L10 MnGa was studied in r²SCAN, where its formation energy per atom equals -0.2 eV per atom.
Within r²SCAN, LiPF$_6$ (R$\bar{3}$, #148) is found to have a formation energy per atom of -3.0 eV per atom. In experiments on it, the formation enthalpy is -2296 kJ/mol, or -2.975 eV/atom (298.15 K).
Within r2SCAN+rVV10, Ba$_3$SnTeS$_4$ (Cmcm, #63) is found to have a formation energy per atom of -1.8 eV per atom.
Hg$_3$TeS$_2$ (Cc, #9) was studied in r2SCAN+rVV10, where its formation energy per atom equals -0.2 eV per atom.
Ag$_3$TiSe$_4$ (P$\bar{4}$3m, #215) was studied in r2SCAN+rVV10, where its formation energy per atom equals -0.5 eV per atom.
BaMg$_2$(AsO$_4$)$_2$ (R$\bar{3}$, #148) was studied in r²SCAN, where its formation energy per atom equals -2.4 eV per atom.
Within r2SCAN+U, V$_4$O$_9$ (Pnma, #62) is found to have a formation energy per atom of -2.4 eV per atom.
Within r2SCAN+U, MgNiPtO4 (Imma) is found to have a formation energy per atom of -1.6 eV per atom.
Within r2SCAN+rVV10, Dy(H$_2$PO$_2$)$_3$ (C2/m, #12) is found to have a formation energy per atom of -1.6 eV per atom.
SrCaGa$_2$N$_2$ (P4mm, #99) was studied in r²SCAN, where its formation energy per atom equals -0.8 eV per atom.
CaSb$_2$F$_8$ (C2/m, #12) was studied in r2SCAN+rVV10, where its formation energy per atom equals -3.0 eV per atom.
BaNd2ZnS5 (I4/mcm) was studied in r²SCAN, where its formation energy per atom equals -2.1 eV per atom.
W$_3$Se$_2$S$_4$ (P3m1, #156) was studied in r2SCAN+rVV10, where its formation energy per atom equals -0.8 eV per atom.
Within r²SCAN, cubic Laves phase TiCo$_2$ is found to have a formation energy per atom of -0.2 eV per atom.
Within r²SCAN, ZnAs (Pbca) is found to have a formation energy per atom of -0.2 eV per atom.
Ca$_2$YSbO$_6$ (R$\bar{3}$, #148) was studied in r²SCAN, where its formation energy per atom equals -2.9 eV per atom.
Within r²SCAN, AuO (C2/c, #15) is found to have a formation energy per atom of -0.1 eV per atom.
CdZnGe$_2$P$_4$ (I$\bar{4}$, #82) was studied in r²SCAN, where its formation energy per atom equals -0.2 eV per atom.
Within r2SCAN+rVV10, Ga$_3$AsTe$_2$Se (Cm, #8) is found to have a formation energy per atom of -0.5 eV per atom.
In$_2$IrO$_6$ (Pnnm, #58) was studied in r²SCAN, where its formation energy per atom equals -1.3 eV per atom.
Within r²SCAN, InGaAl2O6 (C2/c) is found to have a formation energy per atom of -2.5 eV per atom.
Ba$_4$FeRuO$_8$ (Cmmm, #65) was studied in r2SCAN+U, where its formation energy per atom equals -2.5 eV per atom.
SrLa$_2$Se$_4$ (I$\bar{4}$2d, #122) was studied in r2SCAN+rVV10, where its formation energy per atom equals -2.4 eV per atom.
Within r2SCAN+rVV10, LiMnO$_4$·3H$_2$O (P6$_3$mc, #186) is found to have a formation energy per atom of -1.3 eV per atom.
3R-Ta$_2$CS$_2$ was studied in r2SCAN+rVV10, where its formation energy per atom equals -1.1 eV per atom.
CuTaF$_6$ (R$\bar{3}$, #148) was studied in r²SCAN, where its formation energy per atom equals -2.9 eV per atom.
Within r²SCAN, BaMgP2O7 (P21/c) is found to have a formation energy per atom of -2.9 eV per atom.
Tl$_3$VF$_6$ (R$\bar{3}$m, #166) was studied in r2SCAN+U, where its formation energy per atom equals -2.5 eV per atom.
Lu$_2$MnS$_4$ thiospinel was studied in r²SCAN, where its formation energy per atom equals -2.0 eV per atom.
Within r²SCAN, Mg$_3$Sn$_2$O$_7$ (Cmc2$_1$, #36) is found to have a formation energy per atom of -2.4 eV per atom.
Ba$_3$Nb$_4$O$_{12}$ (Im$\bar{3}$m, #229) was studied in r²SCAN, where its formation energy per atom equals -3.1 eV per atom.
Sr$_2$MoO$_4$ (Pbca, #61) was studied in r2SCAN+U, where its formation energy per atom equals -2.8 eV per atom.